{"formula": "orthorhombic AgF3Zn", "sg": "#63", "case": "pressure: 16 GPa", "xc": "PBE0@PBE", "calculated band gap [eV]": 4.06}
{"formula": "trigonal Nb2S3Se", "sg": "#156", "xc": "LDA", "calculated band gap [eV]": 0.00}
{"formula": "cubic BaO3Ti", "case": "uniaxially strained by -0.8% along [110]", "measured": "unstrained BaO3Ti (Pm-3m): band gap 3.41 eV (thermal gap from high-temperature equilibrium conductivity (above 600 C), conductivity minimum vs PO2)", "xc": "RPBE", "calculated band gap [eV]": 1.77}
{"formula": "tetragonal CrO4Ta", "sg": "#109", "measured": "CrO4Ta (alloy, P42/mnm): band gap 2.82 eV (UV-vis diffuse reflectance)", "xc": "HSE06", "calculated band gap [eV]": 3.74}
{"formula": "wurtzite ClCu", "measured": "ClCu (zincblende, F-43m): band gap 3.4 eV", "xc": "PBE+U", "calculated band gap [eV]": 1.73}
{"formula": "cubic perovskite CsF3Hg", "case": "(001)-plane biaxial strain: +2.4%", "xc": "HSE06@PBE", "calculated band gap [eV]": 2.46}
{"formula": "zinc blende GeSn", "xc": "WC", "calculated band gap [eV]": 0.00}
{"formula": "tetragonal Cs2I3Rb", "sg": "#139", "case": "uniaxially strained by +3% along [001]", "xc": "HSE06@PBE", "calculated band gap [eV]": 4.80}
{"formula": "wurtzite CdTe", "sg": "P63mc", "measured": "CdTe (P63mc): band gap 1.47 eV (film, UV-Vis absorption)", "xc": "HSE06@PBE", "calculated band gap [eV]": 1.50}
{"formula": "tetragonal NTaTi", "sg": "#129", "case": "(100)-plane biaxial strain: +1%", "xc": "PBEsol", "calculated band gap [eV]": 0.00}
{"formula": "rhombohedral Al2PSb", "sg": "#166", "xc": "PBEsol", "calculated band gap [eV]": 0.00}
{"formula": "LiFeS2O8", "sg": "C2/m", "case": "-0.75% biaxial strain in the (100) plane", "xc": "PBE+U", "calculated band gap [eV]": 1.61}